PBEsol predicts that Sb substituting for Pb in BaPbTi2O6 [I4mm] (1 in 4) has a lattice constant a of 5.569 Å, a lattice constant c of 8.233 Å, a mean distance from the doped site to its 8 nearest neighbours of 2.557 Å and a change in volume per atom of 0.646 %. r²SCAN+D3(BJ) gives As substituting for Se (site 1 of 3) in Mo2SSe3 [P3m1] (1 in 12) a lattice constant a of 3.280 Å, a lattice constant c of 12.60 Å, a mean distance from the doped site to its 3 nearest neighbours of 2.505 Å and a change in volume per atom of -1.017 %. r²SCAN gives a P_N center in hexagonal ZrN [P63/mmc, hexagonal] (25% P-doped) a lattice constant a of 3.277 Å, a lattice constant c of 5.825 Å, a mean distance from the doped site to its 6 nearest neighbours of 2.627 Å and a change in volume per atom of 12.24 %. PBE gives a N_C center (site 2 of 2) in 4H-SiC [P63mc, hexagonal] (1 out of 16) a lattice constant a of 3.090 Å, a lattice constant c of 10.11 Å, a mean distance from the doped site to its 4 nearest neighbours of 1.931 Å and a change in volume per atom of -0.492 %. PBEsol gives a N_O center in cubic ordered Ba0.5Sr0.5Ti0.5Zr0.5O3 [F-43m, cubic] (16.7% N-doped) a lattice constant a of 8.152 Å, a mean distance from the doped site to its 2 nearest neighbours of 2.085 Å and a change in volume per atom of 2.016 %. PBE predicts that LaScSi [I4/mmm] has a lattice constant a of 4.340 Å, a lattice constant c of 16.11 Å, a density of 4.637 g/cm³, a mean distance to the nearest neighbour of 2.994 Å and a shortest distance between two atoms of 2.885 Å. Experiment gives it c = 16.051 Å (300 K, neutron powder diffraction). PBEsol gives Ni substituting for Pt (next to 2 Li and 10 Pt) in LiPt7 [Fm-3m] (1 in 28) a lattice constant a of 7.725 Å, a mean distance from the doped site to its 12 nearest neighbours of 2.701 Å and a change in volume per atom of -0.854 %. PBEsol gives an As_S center (site 1 of 3) in hexagonal HgS [P63mc, hexagonal] (1 out of 18) a lattice constant a of 4.169 Å, a lattice constant c of 20.41 Å, a mean distance from the doped site to its 4 nearest neighbours of 2.546 Å and a change in volume per atom of 0.515 %. PBE+D3(BJ) gives a Cl_Se center (site 2 of 4) in orthorhombic ordered W0.75Mo0.25Se2 [Pmm2, orthorhombic] (1 out of 16) (remark: doubtful: the cell's symmetry or starting geometry may have kept it from a lower structure) a lattice constant a of 3.260 Å, a lattice constant b of 12.73 Å, a lattice constant c of 5.647 Å and a change in volume per atom of -1.222 %. rVV10 predicts that orthorhombic GeS [Pnma] has a lattice constant a of 10.78 Å, a lattice constant b of 3.723 Å, a lattice constant c of 4.416 Å, a density of 3.923 g/cm³, a mean distance to the nearest neighbour of 2.487 Å and a mean spacing of the layers of 5.390 Å. As measured, GeS (Pnma) has a = 10.481, b = 3.646, c = 4.299 Å (diffraction, on the paper's own axes) and a density of 4.24 g/cm³ (orthorhombic). PBEsol predicts that a N_O center (site 3 of 4) in monoclinic TiSiO4 [P21, monoclinic] (4.17% N-doped) has a lattice constant a of 5.603 Å, a lattice constant b of 9.141 Å, a lattice constant c of 5.600 Å, a mean distance from the doped site to its 2 nearest neighbours of 1.787 Å and a change in volume per atom of 0.595 %. PBE gives 9R-ZnS a lattice constant a of 3.843 Å, a lattice constant c of 28.32 Å, a density of 4.019 g/cm³, a mean distance to the nearest neighbour of 2.355 Å and a shortest distance between two atoms of 2.354 Å. Measurements on it find a = 3.82, c = 28.08 Å (9R, hexagonal axes) and a density of 4.13 g/cm³ (matraite (3R), calculated from cell for pure ZnS, X-ray). PBEsol gives a La_Ba center (site 1 of 2) in tetragonal Sn2ZrBa3O9 [P4/mmm, tetragonal] (1 out of 6) a lattice constant a of 4.168 Å, a lattice constant c of 12.49 Å, a mean distance from the doped site to its 12 nearest neighbours of 2.865 Å and a change in volume per atom of 0.917 %. PBE predicts that a Mn_Ta center in cubic Ta [Im-3m, cubic] (1 out of 32) has a lattice constant a of 3.303 Å, a mean distance from the doped site to its 8 nearest neighbours of 2.765 Å and a change in volume per atom of -1.258 %. r²SCAN gives a Se_S center in rhombohedral BiNaS2 [R-3m, rhombohedral] (1 out of 14) a lattice constant a of 4.055 Å, a lattice constant c of 20.32 Å, a mean distance from the doped site to its 6 nearest neighbours of 2.946 Å and a change in volume per atom of 0.883 %. PBE gives Pd substituting for Cu in AgCu2Al [Cmmm] (1 in 16) a lattice constant a of 5.572 Å, a lattice constant b of 7.116 Å, a lattice constant c of 2.886 Å, a mean distance from the doped site to its 12 nearest neighbours of 2.757 Å and a change in volume per atom of 0.744 %. PBE+D3(BJ) gives monoclinic ordered GaTe0.5Se0.5 [Cm, monoclinic] a lattice constant a of 16.70 Å, a lattice constant b of 3.956 Å and a lattice constant c of 10.10 Å. PBEsol predicts that a Pt_Ag center in tetragonal Ta2AgSb3 [P-4m2, tetragonal] (1 out of 4) has a lattice constant a of 3.823 Å, a lattice constant c of 8.318 Å, a mean distance from the doped site to its 8 nearest neighbours of 2.778 Å and a change in volume per atom of -0.445 %. PBEsol predicts that a Mn_Ti center (8-fold site) in monoclinic NiTi2HfSi4 [Pm, monoclinic] (12.5% Mn-doped) has a lattice constant a of 4.901 Å, a lattice constant b of 3.761 Å, a lattice constant c of 6.456 Å, a mean distance from the doped site to its 8 nearest neighbours of 2.588 Å and a change in volume per atom of -0.989 %. PBE gives an I_S center in a sheet of TaS2 (1 out of 24) a lattice constant a of 3.354 Å, a height between the outermost atoms of 3.692 Å, a mean distance from the doped site to its 3 nearest neighbours of 2.919 Å and a change in area per atom of 0.838 %. PBE gives NiPt [R-3m] a lattice constant a of 2.714 Å, a lattice constant c of 12.76 Å, a density of 15.54 g/cm³, a mean distance to the nearest neighbour of 2.641 Å and a shortest distance between two atoms of 2.641 Å. PBEsol gives an Yb_Ti center in monoclinic TiSi3O8 [P2/m, monoclinic] (1 out of 4) a lattice constant a of 4.308 Å, a lattice constant b of 2.758 Å, a lattice constant c of 8.739 Å, a mean distance from the doped site to its 6 nearest neighbours of 2.103 Å and a change in volume per atom of 2.254 %. PBEsol predicts that tetragonal InSc2YN4 [I-4m2, tetragonal] has a lattice constant a of 4.626 Å, a lattice constant c of 9.235 Å, a density of 5.876 g/cm³, a mean distance to the nearest neighbour of 2.237 Å and a shortest distance between two atoms of 2.194 Å. PBE predicts that a Si_Ga center (site 2 of 2) in orthorhombic Ga2InN3 [Cmc21, orthorhombic] (12.5% Si-doped) has a lattice constant a of 3.306 Å, a lattice constant b of 17.53 Å, a lattice constant c of 5.377 Å, a mean distance from the doped site to its 4 nearest neighbours of 1.813 Å and a change in volume per atom of -0.746 %. r²SCAN predicts that an In_Ge center in antifluorite Mg2Ge [Fm-3m, cubic] (1 out of 8) has a lattice constant a of 6.409 Å, a mean distance from the doped site to its 8 nearest neighbours of 2.814 Å and a change in volume per atom of 2.654 %. PBEsol predicts that an As_Si center in cubic AlCoMnSi [F-43m, cubic] (1 out of 8) has a lattice constant a of 5.611 Å, a mean distance from the doped site to its 8 nearest neighbours of 2.429 Å and a change in volume per atom of 0.643 %. PBE predicts that trigonal TiK2F6 [P-3, trigonal] has a lattice constant a of 5.815 Å and a lattice constant c of 4.771 Å. LDA predicts that a Sb_W center in trigonal ordered W0.25Mo0.75N [P-3m1, trigonal] (1 out of 4) has a lattice constant a of 2.834 Å, a lattice constant c of 11.48 Å, a mean distance from the doped site to its 6 nearest neighbours of 2.370 Å and a change in volume per atom of 2.442 %. PBE predicts that a Mn_Fe center in C15 Fe2Hf [Fd-3m, cubic] (1 out of 16) has a lattice constant a of 6.995 Å, a mean distance from the doped site to its 6 nearest neighbours of 2.480 Å and a change in volume per atom of 0.021 %. PBEsol predicts that monoclinic ordered Ge0.4Si0.6 [Cm, monoclinic] has a lattice constant a of 12.97 Å, a lattice constant b of 3.914 Å and a lattice constant c of 9.579 Å. r²SCAN predicts that a Hf_Sn center in Heusler SnAg2Li [Fm-3m, cubic] (1 out of 8) has a lattice constant a of 6.631 Å, a mean distance from the doped site to its 8 nearest neighbours of 2.822 Å and a change in volume per atom of 0.376 %. PBE predicts that a Ga_Ge center in phenacite-type Ge3N4 (1 out of 12) has a lattice constant a of 8.172 Å, a lattice constant c of 3.111 Å, a mean distance from the doped site to its 4 nearest neighbours of 1.909 Å and a change in volume per atom of 1.000 %.